Computed values

formula & space group & case & functional & remark & result & experimental value \\
\hline
cubic ScPtCuSn & F-43m, No. 216 & - & GGA-PBEsol & without LO-TO splitting & maximum zone-center phonon frequency (no LO-TO splitting) 223 cm⁻¹ & - \\
tetragonal Fe$_5$Co$_4$Pt & P4/mmm, No. 123 & - & PET-OMat-S (machine-learned potential) & - & V/N 12.0 Å^3/atom & - \\
HfNi2Ru4Zn & Amm2 & -2.25% biaxial strain in the (001) plane, other dimensions held & HSE & - & average DOS within approximately ±0.2 eV of the Fermi level 0.617 states/eV per atom; strain energy per atom 23.93 meV per atom; mean in-plane stress σ$_∥$ (positive = tensile) -13.14 GPa & - \\
hexagonal Al$_2$MoC$_2$ & P-6m2, No. 187 & - & BEEF-vdW & - & average DOS within approximately ±0.2 eV of the Fermi level 0.435 states/eV per atom & - \\
rhombohedral Co$_2$AgAl$_4$ & R-3m, No. 166 & magnetic moments reversed on every other (11-20) plane & r²SCAN & - & net magnetic moment μ 0.00 μ_B/atom & - \\
monoclinic C$_{22}$H$_{18}$B$_2$ & P2$_1$/c, No. 14 & - & rVV10 & - & effective mass of electrons 2.00 m₀ & - \\
KSmO2 & R-3m & +1.5% uniaxial strain along [11-20] & GGA-PBEsol & - & V/N 16.7 Å^3/atom & - \\
orthorhombic AgCNS & - & - & LAK & doubtful: it includes the strain energy of another functional's geometry & E$_{form}$ 0.07 eV atom⁻¹ & AgCNS (C2/c): formation enthalpy 88 kJ/mol (298 K) \\
Fe6ZnGe & P4/mmm & - & PBEsol+DMFT & - & largest persistent d-electron local moment in the paramagnet 1.866 μ_B; largest equal-time local magnetic moment of any d shell 2.356 μ_B & - \\
Heusler Co2MnGa & Fm-3m & - & SOGGA & doubtful: the result may owe much to the strain of another method's geometry & average DOS within approximately ±0.4 eV of the Fermi level 0.757 states/eV per atom & - \\
tetragonal Zr$_3$Fe$_2$Cu & P4/mmm, No. 123 & - & GGA-PBEsol & - & V/N 15.8 Å^3/atom & - \\
tetragonal CaNi$_2$Sb$_2$ & I4/mmm, No. 139 & - & PET-OMat-S (machine-learned potential) & - & V/N 20.6 Å^3/atom & - \\
tetragonal GeCO$_4$ & I-4, No. 82 & - & GGA-PBEsol & - & E$_{form}$ -1.36 eV atom⁻¹ & - \\
MgNbFeAl & F-43m & on the lattice of MgNbRuAl & N12 & - & calculated smallest direct gap 0.877 eV & - \\
cubic Ti$_3$Ru & Fm-3m, No. 225 & - & PET-OMat-S (machine-learned potential) & - & E$_{form}$ -0.28 eV atom⁻¹ & - \\
tetragonal Ag$_3$CuS$_2$ & I4$_1$/a, No. 88 & - & r²SCAN & - & lattice parameter a 9.201 Å; unit-cell parameter c 10.90 Å; density ρ 6.498 g cm⁻³; mean NN distance 2.334 Å & Ag3CuS2 (jalpaite, I41/amd): density 6.93 g/cm³ \\